CuAlSeS (I2₁2₁2₁)
functional: HSE06
calculated band-gap energy: 2.63 eV

HfNiSi (Pnma)
functional: r2SCAN
calculated band-gap energy: 0.00 eV

CdBe4Te5 (I-4)
functional: HSEsol
calculated band-gap energy: 2.72 eV

Hf₂Se₃ (Cc)
functional: r2SCAN
calculated band-gap energy: 0.00 eV

Ca₂Ge₃O₈ (C2/m)
functional: HSE06
calculated band-gap energy: 5.09 eV

yttrium carbodiimide (R3̄c)
functional: DD-r²SCANH with spin-orbit coupling
calculated band-gap energy: 6.52 eV

Zn₂Al₂S₅ (P2₁)
functional: DD-r²SCANH with spin-orbit coupling
calculated band-gap energy: 5.06 eV

ScTa₃O₉ (P2₁/m)
functional: DD-r²SCANH with spin-orbit coupling
calculated band-gap energy: 5.50 eV

orthorhombic rubidium tetrafluoroborate
functional: HSE06
calculated band-gap energy: 10.00 eV

PbGe3Se4 (Pm), start: r²SCAN
functional: GW (G0W0 from r²SCAN)
calculated band-gap energy: 1.31 eV

barium triselenide (P4̄2₁m)
functional: r2SCAN
calculated band-gap energy: 1.33 eV
experimental value: band gap = 1.6 eV (powder, optical absorption edge)

Rb₃TeSe₂ (P6̄2m)
functional: G0W0 with spin-orbit coupling
calculated band-gap energy: 2.21 eV